First-principles data

- ordered Mg$_{0.6}$Zn$_{0.4}$Te (space group I$\bar{4}$m2): r2SCAN+D3(BJ) total (electronic + ionic) dielectric constant 8.4
- Mg2AlGaAs2O2 (space group Pc): r²SCAN total (electronic + ionic) dielectric constant 11.8
- AlSc3O6 (space group R3): r²SCAN total (electronic + ionic) dielectric constant 17.0
- ordered Mg$_{0.25}$Cd$_{0.25}$Zn$_{0.5}$S (space group Cm): r²SCAN total (electronic + ionic) dielectric constant 8.1
- Ag$_2$SrSnCl$_6$ (silver strontium tin chloride) (space group R3): GGA-PBEsol total (electronic + ionic) dielectric constant 12.5
- CsNaOsO4 (space group I-4): GGA-PBEsol (remark: doubtful) total (electronic + ionic) dielectric constant 4.9
- ZnTiF6 (space group Fm-3m), +3% biaxial strain in the (001) plane, other dimensions held: r²SCAN total (electronic + ionic) dielectric constant 11.0
- aluminium nitride (AlN), +2.25% shear strain between [0001] and [11-20]: r2SCAN+D3(BJ) total (electronic + ionic) dielectric constant 8.1 [experiment: unstrained AlN (P63mc): static permittivity = 8.8 (at 10 GHz)]
- K4H2ClBr (space group P2/m): r2SCAN+D4 total (electronic + ionic) dielectric constant 6.1
- scheelite-type barium tungsten oxide, +1% biaxial strain in the (001) plane: GGA-PBEsol total (electronic + ionic) dielectric constant 9.5 [experiment: unstrained BaWO4 (I41/a): static permittivity = 8.4 (powder, microwave permittivity measurement)]
- Cd$_2$Mg$_3$ZnS$_2$Se$_4$ (space group P1): GGA-PBEsol total (electronic + ionic) dielectric constant 8.5
- Cs$_2$CdGeS$_4$ (space group I$\bar{4}$): r²SCAN total (electronic + ionic) dielectric constant 9.5